Simulation summary

Task: estimate the AMSET without the carriers' screening of phonons (r2SCAN's bands fitted to HSE06's, with spin-orbit coupling) result for RhTe6I3 [R-3c].
Answer: AMSET-calculated hole mobility μ$_{h}$ at 600 K 12 cm2/V·s, maximum p-type power factor at 600 K from AMSET 13.2 μW/(cm K²), Seebeck coefficient calculated with AMSET at 600 K and a hole concentration of 10¹⁹ cm⁻³ 459 μV K⁻¹, maximum p-type thermoelectric figure of merit at 600 K (assumed κ$_{L}$) 0.64, hole mobility μ$_{h}$ at 600 K along the second-highest-mobility axis (AMSET) 7 cm2/V·s and inverse hole lifetime due to polar phonons in the impurity-free crystal at 600 K 149.4 per ps

Task: estimate the DFT (r2SCAN) result for TiTa$_{3}$N$_{4}$ [Pm$\bar{3}$m].
Answer: cell volume per atom 10.4 A^3/atom

Task: estimate the hybrid DFT (HSE06) result for NiGe(BO3)2 [R-3].
Answer: phonon mean free path at 50% cumulative lattice thermal conductivity at 300 K (BTE, HSE06) 50.0 nm and HSE06-BTE ratio of four-phonon to total scattering for heat-conducting modes at T = 300 K 3.5 %

Task: estimate the r2SCAN+rVV10 result for Fe$_{5}$Ir$_{3}$ [Cmmm].
Answer: cell volume per atom 13.1 A^3/atom

Q: What does r2SCAN, Reuss's bound at 300 K give for PrTl2 [Cmmm]?
A: The bulk modulus (Reuss bound) at 300 K calculated with r²SCAN is 47.1 GPa.

Q: What does DFT (r2SCAN) give for AgAlSeS [I2$_{1}$2$_{1}$2$_{1}$]?
A: The cell volume per atom is 22.8 A^3/atom.

Q: What does HSE06+D3 give for TaI$_{4}$ (tantalum tetraiodide) [C2/m]?
A: The cell volume per atom is 33.6 A^3/atom.

Task: estimate the DFT (r2SCAN) result for the (211) face of TbMn$_{4}$Si$_{2}$ [P4$_{2}$/mnm].
Answer: surface energy per unit area 1.61 J m-2

Q: What does DFT (r2SCAN) give for the (110) face of NdPtGe [I4$_{1}$md]?
A: The work function is 3.83 eV.

Q: What does DFT (r2SCAN) give for the (11-23) surface of Ca2Au7Al3 [P-6m2] (another cut)?
A: The surface energy per unit area is 0.80 J m-2.

Task: estimate the r2SCANh result for Pb$_{3}$TiO$_{5}$ [P2$_{1}$].
Answer: calculated bandgap energy 3.62 eV

Task: estimate the Boltzmann equation in r2SCAN result for ordered Cd$_{0.25}$Zn$_{0.75}$S [I$\bar{4}$2m] (temperature: 300).
Answer: directionally averaged lattice contribution to the thermal conductivity at 300 K (DFT, r2SCAN) 13.9 W m-1 K-1, lowest principal lattice thermal conductivity at 300 K from the phonon Boltzmann equation with r2SCAN force constants 13.20 W m-1 K-1, anisotropy factor κ$_{lat}$(max)/κ$_{lat}$(min) at T = 300 K from the BTE with the r2SCAN meta-GGA 1.08, mean relative spectral width of the phonon modes at 300 K from Boltzmann transport theory at the r²SCAN level 1.49 % and off-diagonal share of the lattice thermal conductivity at 300 K from r2SCAN Boltzmann transport 0.91 %

Q: What does strained cells' stresses (r2SCAN) give for ordered Mg$_{0.4}$Cd$_{0.6}$Te$_{0.2}$S$_{0.8}$ [Cmc2$_{1}$] (temperature: 900, bands: hse06, carriers: electrons, doping: 19)?
A: The longitudinal elastic constant c$_{l}$ (input to AMSET) is 78 GPa.

Task: estimate the Boltzmann equation in r2SCAN+rVV10 result for chalcopyrite CuGaTe2 [I-42d] (temperature: 300).
Answer: isotropically averaged lattice contribution to the thermal conductivity at 300 K (vdW-corrected r2SCAN) 13.2 W m-1 K-1, lowest principal lattice thermal conductivity at 300 K from the phonon Boltzmann equation with r2SCAN force constants 13.17 W m-1 K-1, anisotropy factor κ$_{lat}$(max)/κ$_{lat}$(min) at T = 300 K from the BTE with the r2SCAN meta-GGA 1.00, mean relative spectral width of the phonon modes at 300 K from Boltzmann transport theory at the r²SCAN level 0.99 % and off-diagonal share of the lattice thermal conductivity at 300 K from r2SCAN Boltzmann transport 1.19 %
Experiment gives it a thermal conductivity of 8 W/(m K) (polycrystal, 295 K, laser flash with Dulong-Petit heat capacity).

Task: estimate the DFT (r2SCAN) result for IrPdB [Fdd2].
Answer: rigidity modulus 77 GPa and tensile modulus 209 GPa

Q: What does DFT (r2SCAN) give for NbO(AsO$_{4}$) [Pnma]?
A: The net magnetic moment μ is 0.00 Bohr magnetons per atom.